## CoNi2RuSi8 (P2/m)
PET-OMat-S (machine-learned potential) results
lowest optical phonon at the zone centre (negative if imaginary): 82.56 cm⁻¹

## Ag2Bi (P6/mmm)
DFT-PBE results
lowest optical phonon at the zone centre (negative if imaginary): 21.94 cm⁻¹

## Ag2F6Si (Fm-3m)
DFT-PBEsol results
lowest optical phonon at the zone centre (negative if imaginary): -91.41 cm⁻¹
mean electronic relative permittivity: 2.705
long-wavelength refractive index (mean over directions): 1.645
birefringence (extraordinary less ordinary index): 0.000

## Al4SSe2Te (R3m)
PET-MAD-S 1.6+D3(BJ) (machine-learned potential) results
lowest optical phonon at the zone centre (negative if imaginary): 21.08 cm⁻¹

## Ca2N (R-3m)
vdW-DF-cx results
lowest optical phonon at the zone centre (negative if imaginary): 173.9 cm⁻¹

## α-cristobalite GeO2 (P41212), +0.5% uniaxial strain along [110]
DFT-PBEsol results
lowest optical phonon at the zone centre (negative if imaginary): 69.07 cm⁻¹
mean electronic relative permittivity: 2.955
long-wavelength refractive index (mean over directions): 1.719
experimental value: unstrained GeO2 (P42/mnm): electronic permittivity = 4.4 (along c); unstrained GeO2 (quartz, P3121): refractive index = 1.735

## PbCu2O3 (Cmmm)
PET-OMat-S (machine-learned potential) results
lowest optical phonon at the zone centre (negative if imaginary): -130.4 cm⁻¹

## O8SiSnZn4 (I-4)
DFT-PBEsol results
lowest optical phonon at the zone centre (negative if imaginary): 78.25 cm⁻¹

## ordered Sn0.5Ge0.5O2 (Cmmm), +3% uniaxial strain along [100]
DFT (LDA) results
lowest optical phonon at the zone centre (negative if imaginary): 120.0 cm⁻¹

## GaScO3 (R3m)
SevenNet-0 (machine-learned potential) results
lowest optical phonon at the zone centre (negative if imaginary): 83.66 cm⁻¹

## ordered Hg0.5Zn0.5S (P3m1)
Stillinger-Weber (force field) results
lowest optical phonon at the zone centre (negative if imaginary): 74.52 cm⁻¹

## S2Sn, sheet, +1.5% biaxial strain in its plane
PET-MAD-S 1.6 (machine-learned potential) results
lowest optical phonon at the zone centre (negative if imaginary): 189.5 cm⁻¹

## Al2AsSb (P3m1)
PBE+D3(BJ) results
lowest optical phonon at the zone centre (negative if imaginary): 52.26 cm⁻¹

## Al5As2P2Sb (Imm2)
PET-MAD-S 1.6 (machine-learned potential) results
lowest optical phonon at the zone centre (negative if imaginary): 65.61 cm⁻¹

## ordered ZnSe0.5Te0.5 (P3m1)
DFT-PBE results
lowest optical phonon at the zone centre (negative if imaginary): 44.34 cm⁻¹

## As2H2Ni2O10Pb (C2/m)
PET-OMat-S (machine-learned potential) results
remark: not the ground state
lowest optical phonon at the zone centre (negative if imaginary): 69.88 cm⁻¹